Simulation summary

[r2SCAN] pyrochlore neodymium zirconium oxide: bulk over shear modulus = 1.86, longitudinal sound speed = 6.91 km/s, transverse sound speed = 3.87 km/s, mean sound speed = 4.31 km/s, Debye temperature = 532 K, minimum lattice thermal conductivity = 1.4 W/(m K) [lab value: Debye temperature 514 K (pyrochlore, powder, calorimetric, heat capacity)]
[r2SCAN] Sr2CaSiO [P4/mmm]: sunlight absorbed by an opaque piece = 65 %, daylight through a 10 nm film = 42 %, width of hyperbolic range = 0.00 eV, mean interband ε2 from 800 to 2500 nm = 7.1
[r²SCAN+rVV10] orthorhombic CdCs2Te2 [Ibam]: electron density of states mass = 0.27 m_e, effective density of conduction states at 300 K = 3.5e+18 per cm³, distance to the next conduction band = 0.46 eV, hole mass = 2.0 m_e, hole density of states mass = 5.3 m_e, effective density of valence states at 300 K = 3e+20 per cm³
[r2SCAN] orthorhombic CoLaSb [Cmcm]: formation energy = -0.66 eV/atom